[PBEsol] cubic LuRh2Mn [Fm-3m, No. 225]: density = 11.51 g/cm3, ⟨d_NN⟩ = 2.733 Å, a = 6.312 Å, average of the 8 shortest interatomic distances from the Lu site = 2.733 Å
[PBE] MnP-type PdSi [Pnma]: density = 7.421 g/cm3, ⟨d_NN⟩ = 2.456 Å, a = 5.614 Å, lattice constant b = 3.470 Å, lattice constant c = 6.181 Å, average of the 10 shortest interatomic distances from the Pd site = 2.683 Å; vs expt.: density = 7.693 g/cm³ (MnP type, X-ray density), a = 5.617, b = 3.391, c = 6.153 Å (diffraction, on the paper's own axes)
[PBE+D3(BJ)] HfSiTe [P4/nmm]: density = 8.852 g/cm3, ⟨d_NN⟩ = 2.745 Å, a = 3.640 Å, lattice constant c = 9.463 Å, average of the 4 shortest interatomic distances from the Te site = 2.894 Å; vs expt.: density = 8.47 g/cm³ (calculated from lattice parameters), a = 3.67, c = 9.73 Å
[PBE+D3(BJ)] trigonal Ga2CdGeO6 [P-3m1, No. 164]: density = 5.820 g/cm3, ⟨d_NN⟩ = 1.928 Å, a = 3.109 Å, lattice constant c = 14.33 Å, average of the 6 shortest interatomic distances from the Ge site = 2.009 Å